Computed values

DFT-HSE06 gives ordered Mg0.25Zn0.75S0.5Te0.5 (No. 160) a computed VBM–CBM gap of 1.42 eV. PET-OMat-S (machine-learned potential) predicts that CoGe2 (cobalt digermanide) (No. 225) has a ΔE_f of -0.14 eV per atom. DFT-PBEsol predicts that BaPb2F6 (No. 71) (remark: without LO-TO splitting) has a highest Γ-point phonon frequency of 311 cm-1. DFT (LDA) predicts that CoPt2NiSi2 (No. 160) has a V/N of 13.2 Å3/atom. optPBE-vdW gives LiH4WNS4 (I-4) a V/N of 17.6 Å3/atom. OFR2 predicts that CaSnSeTe (No. 25) has a ΔE_f of -1.10 eV per atom. DFT-r2SCAN gives Ag8TeSe3 (P1) a ΔE_f of -0.12 eV per atom. DFT-r2SCAN gives InGaO3 (No. 161) (under biaxial strain of -0.75% in the (0001) plane) (remark: without LO-TO splitting) a highest Γ-point phonon frequency of 667 cm-1. r2SCAN+D3(BJ) gives BSe (boron monoselenide) (No. 164) (remark: doubtful: two programs disagree under rev-vdW-DF2) a lattice parameter c of 7.153 Å. SevenNet-0 (machine-learned potential) predicts that Ba2MgSi (No. 38) has a K_0 of 27 GPa. DFT-r2SCAN gives stannite-type Cu2HgSiTe4 ((110)-plane biaxial strain: +3%, cell clamped out of plane) (remark: without LO-TO splitting) a highest Γ-point phonon frequency of 324 cm-1. revTPSS gives antiperovskite Mn3PtN (remark: not the ground state) a V/N of 11.9 Å3/atom. As measured, it has a volume of 12.53 Å³/atom (diffraction). DFT-PBEsol gives Ga2AlBP4 (No. 156) a computed VBM–CBM gap of 0.63 eV. DFT (LDA) predicts that TaSbO5 (P4/nmm) (remark: doubtful) has a m_h* (harmonic average over directions) of 2.553 m_e. DFT-r2SCAN gives TaRuCo (P63/mmc) (+1.5% uniaxial strain along [0001]) an avg. transverse strain ε_T of -0.359 %. DFT-r2SCAN predicts that LuAgSeTe (R-3m) has an electron effective mass m* of 0.49 m_e.